First-principles data

| formula | space group | case | method | remark | theoretical band gap [eV] | expt. |
|---|---|---|---|---|---|---|
| Y-Au-Cu compound YAuCu₄ | F4̄3m | - | hybrid DFT (HSE06) | - | 0.00 | - |
| CN6O | Pnma | - | DFT (r2SCAN) | - | 3.91 | - |
| Zr₆GeBi₂ | P6̄2m | P-62m order with 50% unlike pairs | hybrid DFT (HSE06) | - | 0.00 | - |
| GaBrI₂ | P1̄ | at 4 GPa | evGW@r2SCAN | - | 3.65 | - |
| cesium potassium uranium bromide CsKUBr₆ | F4̄3m | - | hybrid DFT (HSE06) | doubtful | 0.00 | - |
| Nb₄MoSi₃C₈ | P3m1 | +1.6% biaxial strain in the (0001) plane | DFT (r2SCAN) | - | 0.00 | - |
| bismuth selenide Bi₂Se₃ | R3̄ | - | DFT (r2SCAN) | - | 1.04 | Bi2Se3 (quintuple-layer structure, R-3m): band gap = 0.3 eV (ARPES) |
| Sn₄S₂Se₅Te | P3m1 | - | HSE12s | - | 0.00 | - |
| gold copper bromide AuCuBr₆ | R3̄ | - | PBEsol+DMFT | - | 0.64 | - |
| C₂H₆Br₅SeTa | Cmc2₁ | at 4 GPa | RS-DDH | - | 3.12 | - |
| elpasolite Cs₂NaScCl₆ | - | on the lattice of Cs2NaTbCl6 | mTASK | - | 5.66 | - |
| CdPb3Se4 | I-42m | - | hybrid DFT (HSE06) | - | 1.39 | - |
| Mo-Ru-Ni compound Mo₅Ru₃Ni₂ | Cm | at 10 GPa | hybrid DFT (HSE06) | - | 0.00 | - |
| NaLi2IrH6 | P-3m1 | - | rSCAN | - | 3.69 | - |
| Po3As2 | R-3m | - | DFT (LDA) | - | 0.00 | - |
| Ba₃MnSb₂O₆ | P3̄m1 | at 9 GPa | HLE17 | - | 0.00 | - |
| potassium palladium fluoride KPdF₆ | R3̄m | -2.4% uniaxial strain along [1-100] | PBEsol+DMFT | - | 0.00 | - |
| Cu-Al compound Cu₂Al | I4/mmm | on the lattice of Ni2Al | hybrid DFT (HSE06) | - | 0.00 | - |
| SbB₇P₆As₂ | P3m1 | - | hybrid DFT (HSE06) | - | 0.00 | - |
| indium telluride In₇Te₁₀ | R32 | at 6 GPa | DFT (LDA) | - | 0.71 | - |
| cadmium lead selenide CdPb₄Se₅ | I4/mmm | - | hybrid DFT (HSE06) | - | 0.83 | - |
| Fe3In | Pm-3n | - | DFT (LDA) | - | 0.00 | - |
| BaLaZnNbO₆ | P1 | -2% uniaxial strain along [001] | hybrid DFT (HSE06) | - | 4.87 | - |
| NpSb2 | Cmce | - | DFT (LDA) | - | 0.00 | - |
| In3Ga2BP6 | P3m1 | - | r2SCAN0 | - | 1.42 | - |
| Ti-Mn-Ir-Ru compound TiMnIrRu | F4̄3m | - | DFT-PBEsol | - | 0.00 | - |
| Se₂S | P2₁ | - | DD-PBE0 | - | 2.63 | - |
| Nb2RuIrO8 | Imm2 | - | hybrid DFT (HSE06) | - | 1.37 | - |
| zirconium tantalum platinum germanide ZrTa₃Pt₂Ge₄ | Cm | -1% uniaxial strain along [001] | hybrid DFT (HSE06) | - | 0.00 | - |
| scandium tungsten oxide Sc₆WO₁₂ | R3̄ | +2% uniaxial strain along [1-100] | TASK | - | 4.15 | - |
| Cu2In3Sb2 | C2/m | - | optB88-vdW | - | 0.00 | - |
| yttrium copper oxide YCuO₃ | R3̄c | +1.6% biaxial strain in the (0001) plane, other dimensions held | MS-PBEl | - | 0.00 | - |